First-principles data

When Ti3GeO8 (space group Cm) is calculated with rigid-ion Morse (force field) (remark: doubtful: it relaxed to a cell whose proportions differ from the given one's by over 8%), the average volume per atom is 11.9 Å^3/atom.

When ordered In0.5Ga0.5As (space group Pmm2) is calculated with DFT (r2SCAN), the average volume per atom is 25.5 Å^3/atom.

When Ta6C2N (space group P312) (+1.5% biaxial strain in the (0001) plane, other dimensions held) is calculated with DFT (PBE), the DOS near EF (about ±0.2 eV) is 0.336 states/eV per atom, the elastic strain energy is 11.82 meV/atom and the average in-plane normal stress (+ tensile, − compressive) is 8.790 GPa.

When 2H-vanadium(IV) selenide is calculated with TPSS (remark: doubtful: it includes the strain energy of another functional's geometry), the ΔE vs. 1T structure is -17.13 meV/atom.

We ran PBE+U on Ni2BO3F (space group Pnma) and found that its magnetization M is 0.00 μB/atom.

When Ga5InN6 (space group Cm) ((001)-plane biaxial strain: +4.5%) is calculated with GFN1-xTB (tight binding), the elastic strain energy is 25.55 meV/atom and the average in-plane normal stress (+ tensile, − compressive) is 6.375 GPa.

We ran PBE+U on Tl2Pd9Gd (space group R-3m) and found that its unit-cell parameter a is 5.386 Å and its unit-cell edge length c is 26.58 Å.

We ran PBE+SOC on rock-salt thallous chloride (space group Fm-3m) and found that its effective mass of electrons is 0.38 m_0. In the lab, TlCl (phase not stated) shows an electron mass of 0.551 m_e (polaron mass, at 5 K or lower, cyclotron resonance).

When laffittite (HgAgAsS3) is calculated with HSE06@PBE, the theoretical bandgap energy is 2.12 eV. In the lab, it shows a band gap of 1.9 eV (powder).

When tungsten(IV) oxide (WO2) (space group P6_3/mmc) is calculated with HSE06@PBE, the theoretical min. direct gap is 2.321 eV.

When CdSnO2 (space group P4mm) is calculated with r²SCAN+D3(BJ), the heat of formation is -1.14 eV/atom.

We ran HSE03 on anhydrous calcium sulfate (CaSO4) (space group Pmn2_1) and found that its theoretical bandgap energy is 7.59 eV.